First-principles data

According to HSE06, ZnGa2Se2S2 [Cmm2] (1 + 1 superlattice) has a volume of 22.6 Å³/atom. According to GGA-PBEsol, VCrB2 [Amm2] (m/n superlattice, m = 1, n = 1) has a density of states within about 0.4 eV of the Fermi level of 0.533 states/eV per atom. At the PET-MAD-S 1.6 (machine-learned potential) level, Sr2Pt4SnGeSi2 [P-4m2] (m/n superlattice, m = 1, n = 1) shows a shear modulus (Hill average) of 33.61 GPa, a Young's modulus (Hill average) of 91.67 GPa, a highest zone-centre vibration of the computed cell of 349.5 cm⁻¹, a Poisson's ratio (Hill average) of 0.363, a longitudinal speed of sound in a polycrystal of 3.941 km/s and a transverse speed of sound in a polycrystal of 1.825 km/s. According to GGA-PBEsol, CdTiO3 [R3c] has a formation energy of -2.30 eV/atom. Experiment gives CdTiO3 (R-3) a formation enthalpy of -1231 kJ/mol (298 K, Barin's thermochemical tables). At the AM05 level, LiHg2InS4 [I-4] (remark: doubtful: it includes the strain energy of another functional's geometry) shows a formation energy of -0.61 eV/atom. According to PET-OMat-S (machine-learned potential), MnIrPt2 [P4/mmm] (remark: not the ground state) has a shear modulus (Hill average) of 115.8 GPa, a Young's modulus (Hill average) of 291.5 GPa, an elastic constant C11 of 308.2 GPa, an elastic constant C12 of 150.4 GPa, an elastic constant C13 of 145.4 GPa and an elastic constant C33 of 316.7 GPa. At the HSE06 level, Rb4CuAgP2 [Amm2] (m/n superlattice, m = 2, n = 2) shows a calculated band gap of 1.84 eV. At the PET-OMat-S (machine-learned potential) level, Co4Mn2GaSi [P4/mmm] (m/n superlattice, m = 1, n = 1) shows a formation energy of -0.36 eV/atom. At the optB86b-vdW level, CePtSi [I41md] (remark: doubtful: it includes the strain energy of another functional's geometry) shows a formation energy of -1.07 eV/atom. According to OFR2, CaRu2Ni3 [P6/mmm] (remark: doubtful: it includes the strain energy of another functional's geometry) has a formation energy of 0.16 eV/atom. According to HSE06, FeRuP2 [Imm2] (remark: doubtful: it relaxed to a cell whose proportions differ from the given one's by over 8%) has a volume of 12.4 Å³/atom. At the LDA level, Ti2Mo2GeSi [P4mm] (remark: doubtful: it includes the strain energy of another functional's geometry) shows a formation energy of -0.32 eV/atom.